Computed values

## BaLa2ZnS5 [I4/mcm]
vdW-DF-C09 results
calculated electronic band gap: 1.30 eV

## Pt2ZnGe2 [P-3m1]
hybrid DFT (HSE06) results
calculated electronic band gap: 0.00 eV

## Rb2CuAuCl2Br4 [I4/mmm], at 1.5 GPa
DFT (PBEsol) results
remark: doubtful: two programs disagree under PBEsol
calculated electronic band gap: 0.12 eV

## Mn2CrTiS6 [R3]
DFT (PBEsol) results
remark: not the ground state
calculated electronic band gap: 0.00 eV

## Ge2HCl5 [P21/c]
HSE06+D3 results
calculated electronic band gap: 5.15 eV

## ordered ZrV3Si0.5Ge1.5 [C2]
DFT (r2SCAN) results
calculated electronic band gap: 0.00 eV

## ordered Mg2PCl0.5I0.5 [R-3m]
vdW-DF3-opt2 results
calculated electronic band gap: 1.04 eV

## ordered Mg0.25Hg0.25Zn0.5S0.75Se0.25 [Cm]
DFT (r2SCAN) results
calculated electronic band gap: 1.56 eV

## Cr2TaMoC4 [Pmm2], +1.5% [010] uniaxial strain, lateral dimensions fixed
MS2 results
calculated electronic band gap: 0.00 eV

## Pb2CN2Cl2 [C2/m]
DD-r2SCANH results
calculated electronic band gap: 3.83 eV

## CS2 [R-3c], at 1 GPa
HSE06+D3 results
calculated electronic band gap: 3.78 eV

## Cr4PdAlS8 [F-43m], spins up-up-down-down
DFT-LDA results
calculated electronic band gap: 0.00 eV

## La5AuS8 [I-4]
M05-2X results
calculated electronic band gap: 4.06 eV

## CoIn2TiO6 [R3], +2.25% (0001) biaxial strain, out-of-plane dimension fixed
hybrid DFT (HSE06) results
calculated electronic band gap: 2.93 eV

## Rb2Na3Br5 [C2/m]
DFT-LDA results
calculated electronic band gap: 3.62 eV

## PbSnO3 [Fd-3m], at 6 GPa
hybrid DFT (HSE06) results
calculated electronic band gap: 0.00 eV
expt.: PbSnO3 (Fd-3m) at ambient pressure: band gap = 2.8 eV (powder, UV-vis diffuse reflectance)